DFT results

1. RuZn16Si15O48 (P1, no. 1): r2SCAN meta-GGA formation energy -2.36 eV per atom
2. Li8Fe4O11 (P1): r2SCAN meta-GGA formation energy -1.89 eV per atom
3. fluorite-type Al2Pt (Fm-3m, no. 225): r2SCANh formation energy -1.01 eV per atom [experimental value: formation enthalpy -252 kJ/mol (quoted from the de Boer and Pretorius compilations)]
4. Sn12SrBa7O32 (Cm, no. 8): r2SCANh formation energy -2.28 eV per atom
5. GaRbO2 (Pbca, no. 61): HSE06 hybrid DFT formation energy -1.87 eV per atom
6. SnZrTe4 (Cmc21, no. 36): r2SCAN+rVV10 formation energy -0.64 eV per atom
7. Ta7Nb8PbC16 (P-1): r2SCAN meta-GGA formation energy -0.42 eV per atom
8. Ga5Cd4KS12 (P1, no. 1): r2SCAN+rVV10 formation energy -0.90 eV per atom